Compound  Space group  Case  Functional  Remark  Result  experimental value
BaCa₂FGaO₄  I4/mcm  (001) biaxial strain, ε = -2%  HSE06 hybrid DFT  -  atomic volume 13 Å^3/atom  -
AlGaSe₄Sr  P4/nbm  -  r2SCAN meta-GGA  -  directionally averaged hole effective mass (harmonic mean) 0.736 m_0  -
lithium aluminum disulfide  I4̄2d  -  HSE06 hybrid DFT  without LO-TO splitting  highest Γ-point phonon frequency 443 cm^-1  -
O₆SnTa₂  C2/m  -  r2SCAN meta-GGA  doubtful  effective mass of electrons 0.97 m_0  -
NbWCu2Rh2  Imm2  -  HSEsol  -  DOS within ~0.2 eV of EF 0.724 states/eV per atom  -
Mg₂NiO₄  Imma  -  DFT-LDA  -  atomic volume 10 Å^3/atom  -
O₆Se₂Zr  P3̄m1  (0001)-plane biaxial strain: +3%, cell clamped out of plane  HSE06+D3  doubtful: it relaxed to a cell whose proportions differ from the given one's by over 8%  effective mass of electrons 0.86 m_0  -
tungsten phosphide  P6₃/mmc  -  rSCAN  -  DOS within ~0.2 eV of EF 0.934 states/eV per atom; average band velocity magnitude at EF 4.176 10⁵ m/s  -
ScTe₂  Immm  -  DFT (PBEsol)  -  atomic volume 26 Å^3/atom  -
ordered LaCdSi₀.₂₅Ge₀.₇₅  C2  -  SG4  -  atomic volume 25 Å^3/atom  -
Ni₄PtRh₅  P3m1  [0001] axis strained uniaxially by -2.4%  DFT (PBEsol)  -  atomic volume 13 Å^3/atom  -
BaCr₂O₅  Pmmn  [001] axis strained uniaxially by +4.5%  PBEsol+U  -  largest single-site spin moment (m_max) 2.020 Bohr magnetons  -
BaYSb  I4/mmm  -  GAM  -  computed bandgap 0.0 eV  -
FePd₃Pt₅  Imm2  without spin polarization  DFT-LDA  doubtful: it includes the strain energy of another functional's geometry  energy difference E − E(FM start) 1180 meV per Fe atom  -
Y2BiC2  I4/mmm  on the lattice of Y2BiO2  DFT (PBEsol)  -  DOS within ~0.2 eV of EF 0.753 states/eV per atom  -
CsRb2ReO4  P-421m  -  DFT (PBEsol)  -  density 5.322 g cm⁻³; nearest-neighbor distance averaged over all atoms 2.210 Å; unit cell dimension a 6.469 Å; unit cell dimension c 8.261 Å  -
YPd2Mg3  P6/mmm  on the lattice of YNi2Mg3  optB86b-vdW  -  DOS within ~0.2 eV of EF 0.563 states/eV per atom  -
Pb₂Se₃Sr  Immm  -  DFT-LDA  -  atomic volume 28 Å^3/atom  -
CsGeI₆Sb  P3̄1c  -  revPBE0  -  computed bandgap 3.8 eV  -
AlCuNiTi  P3̄m1  -  DFT (PBEsol)  -  C33 288.8 GPa; C44 60.49 GPa; Poisson's ratio (Voigt–Reuss–Hill average) 0.285; polycrystalline longitudinal sound velocity 6.505 km/s; polycrystalline transverse sound velocity 3.567 km/s; Debye temperature ΘD from the average sound velocity 499.5 K  -
Cu4O3  I41/amd  -2.4% biaxial strain in the (110) plane  DFT (PBEsol)  doubtful  elastic strain energy 4.184 meV per atom; direction-averaged in-plane stress σip (positive for tension) -2.346 GPa  -
Br₆K₂V  Fm3̄m  AFM, alternating (001) planes  DFT (PBEsol)  -  density 3.845 g cm⁻³; nearest-neighbor distance averaged over all atoms 2.715 Å  -
CrPd₆W  Pmm2  -  r2SCAN meta-GGA  -  density 12.28 g cm⁻³; nearest-neighbor distance averaged over all atoms 2.717 Å; unit cell dimension a 4.483 Å; b 5.492 Å; unit cell dimension c 4.801 Å; average of the 12 shortest interatomic distances from the Pd site 2.756 Å  -
tin monoselenide  I4/mmm  -  r2SCAN+rVV10  -  atomic volume 29 Å^3/atom  SnSe (Fm-3m): volume 27.27 Å³/atom (diffraction)